Computed values

r2SCAN+rVV10 predicts that zhangpeishanite (barium fluorochloride) has a K<sub>0</sub> of 50 GPa. Experiment gives it a bulk modulus of 45 GPa (powder, high-pressure X-ray diffraction).

r2SCAN+rVV10 gives Ge<sub>5</sub>Te<sub>6</sub> (space group C2/m) a K<sub>0</sub> of 44 GPa.

r2SCAN predicts that ScMg<sub>2</sub>Rh<sub>3</sub> (space group P-3m1) has a K<sub>0</sub> of 136 GPa.

r2SCAN predicts that Y3Ti5N8 (space group R-3m) has a K<sub>0</sub> of 236 GPa.

r2SCAN+U gives Ba<sub>16</sub>Mn<sub>7</sub>ZrO<sub>32</sub> (space group C2/m) a K<sub>0</sub> of 107 GPa.

r2SCAN+U gives Sr<sub>2</sub>BiV<sub>3</sub>O<sub>11</sub> (space group P-1) a K<sub>0</sub> of 70 GPa.

r2SCAN gives MgB<sub>9</sub>N (space group R-3m) a K<sub>0</sub> of 216 GPa.

r2SCAN+U gives fergusonite LaNbO4 (space group C2/c) a K<sub>0</sub> of 103 GPa. Measurements on it find a bulk modulus of 111 GPa.

r2SCAN+U gives TmV3O9 (space group C2/c) a K<sub>0</sub> of 30 GPa.

r2SCAN predicts that Mg<sub>2</sub>Zr<sub>3</sub>TiC<sub>2</sub> (space group R3m) has a K<sub>0</sub> of 93 GPa.

r2SCAN predicts that NbGeSb (space group P4/nmm) has a K<sub>0</sub> of 132 GPa.

r2SCAN+rVV10 gives Pd2Au3In3 (space group P4/mmm) a K<sub>0</sub> of 138 GPa.

r2SCAN gives LaTa<sub>3</sub>O<sub>9</sub> (space group Pnma) a K<sub>0</sub> of 189 GPa.

r2SCAN gives La3Pd4Si4 (space group Immm) a K<sub>0</sub> of 109 GPa.

r2SCAN gives Mg<sub>7</sub>Fe(O<sub>2</sub>)<sub>8</sub> (space group R-3) a K<sub>0</sub> of 145 GPa.

r2SCAN predicts that In<sub>4</sub>SnS<sub>4</sub> (space group Pa-3) has a K<sub>0</sub> of 29 GPa.